Simulation summary

Formula; Symmetry; Case; Method; Result; expt.
TaWO5(ClO2); P-1; -; r²SCAN+rVV10; static dielectric constant κ 48.5; -
dirubidium manganese tetrachloride; I4/mmm; -; r²SCAN+rVV10; m_e* 8.09 m_e; -
InSnF5; P4; -; HSE06 hybrid DFT; calculated smallest valence-to-conduction band separation at the same k-point 5.14 eV; -
MnP-type RhSb; -; -; r2SCAN meta-GGA; calculated band gap 0.00 eV; -
KNaLuF5; Ama2; -; r²SCAN+rVV10; V/N 14.9 Å3/atom; -
TlHgF2; C2/m; -; rev-vdW-DF2; E_f -1.47 eV/atom; -
Hf3Pt3Sb4; I-43d; -; r2SCAN meta-GGA; "crystal density 12.85 g/cc; energy above the convex hull of competing phases 100 meV per atom; atomization energy per atom 5.42 eV/atom"; -
rammelsbergite (nickel diarsenide); Pnnm; -; DFT (PBEsol); "lowest principal resistivity ρ_min at room temperature (phonon scattering only) 14.60 uOhm cm; resistivity anisotropy ρ_max/ρ_min 1.24; Ziman resistivity ρ_e-ph at T = 77 K 2.28 uOhm cm; phonon-limited TCR at room temperature 0.37 % per K; electron mean free time in the Drude model at room temperature 15.2 fs; ħω_p (PBEsol) 4.49 eV"; -
YGaBr; P-3m1; -; r²SCAN+rVV10; V/N 25.7 Å3/atom; -
BaCd5Zn2; Immm; -; r²SCAN, for the best-conducting or the mean polarisation; ħω_p of the lowest plasmon (most conductive polarisation or polarisation average) 8.59 eV; -
MoTcP2; P-6m2; compare: mixture; BEEF-vdW against the same mixture; BEEF-vdW energy relative to the mixture of competing phases 41 meV per atom; -
ReO3-type scandium trifluoride; -; -; DFT (PBEsol); V/N 16.2 Å3/atom; volume = 16.15 Å³/atom (300 K, diffraction)
Na2InSn; P-6m2; -; r²SCAN+rVV10; E_f -0.18 eV/atom; -
Cu2Th3P2O4; I4/mmm; -; r2SCAN meta-GGA; net spin moment 0.00 μ_B/atom; -
Be2Al2S5; C2; -; PBEsol, harmonic; "minimum PBEsol ω_opt at Γ (< 0 if imaginary) 149 cm^-1; GGA-PBEsol frequency of the top Gamma-point phonon excluding the LO shift 590 cm^-1; lowest cell-doubling zone-boundary phonon frequency from PBEsol (imaginary frequencies given as negative) 89 cm^-1; PBEsol highest phonon frequency ω_max 622 cm^-1; average phonon wavenumber in GGA-PBEsol 328 cm^-1; PBEsol first phonon gap edge ratio (upper/lower, 1 if gapless) 1.12"; -
cadmium tetraphosphide; P21/c; -; r2SCAN meta-GGA; V/N 20.7 Å3/atom; volume = 20.67 Å³/atom (diffraction)